DFT results

| crystal | symmetry | system | functional | remark | result | measured |
|---|---|---|---|---|---|---|
| trigonal Mg₃O₄Zn | No. 156 | uniaxial strain ∥ [0001]: -1% | PBEsol | - | strain energy per atom 0.667 meV per atom; uniaxial normal stress (compression negative) -1.506 GPa | - |
| wurtzite-derived Mg₂N₃P | - | ε_biax = -2% in the (100) plane | r²SCAN | - | strain energy per atom 8.437 meV per atom; mean in-plane stress σ∥ (positive = tensile) -6.047 GPa | - |
| hexagonal AlCu | No. 191 | - | HSE06 | without LO-TO splitting | highest Γ-point phonon frequency 344 cm-1 | - |
| zircon-type LuPO4 | I41/amd | at 6 GPa | PBEsol | - | mean atomic volume 11.0 Å3/atom | LuPO4 (I41/amd) at ambient pressure: volume 11.44 Å³/atom (298 K, diffraction) |
| Cd2SeTe | Pmc21 | - | r²SCAN | - | computed bandgap 1.03 eV | - |
| tetragonal CaCdGe | No. 129 | - | SCAN | - | density of states within about 0.2 eV of the Fermi energy 0.185 states/eV per atom | - |
| tetragonal PdPtSn₄ | No. 123 | - | HSE06 | - | computed bandgap 0.00 eV | - |
| monoclinic titanium tritelluride (TiTe₃) | No. 11 | under 8 GPa | HSE06+D3(BJ) | - | lowest optical phonon frequency at Γ (imaginary shown as negative) 54.53 cm-1 | - |
| trigonal Ca₃Se₂Te | No. 164 | - | DD-RSH-CAM | - | computed smallest valence-to-conduction band gap at the same k-point 3.609 eV | - |
| Ge3C | P63mc | - | LDA | - | mean atomic volume 16.6 Å3/atom | - |
| Pt2AuAl | P4/mmm | - | PBEsol | - | enthalpy of formation -0.59 eV atom⁻¹ | - |
| tetragonal CuInTi₂ | No. 123 | - | HSE06 | - | density of states within about 0.2 eV of the Fermi energy 0.434 states/eV per atom; spin polarization near EF 15.82 % | - |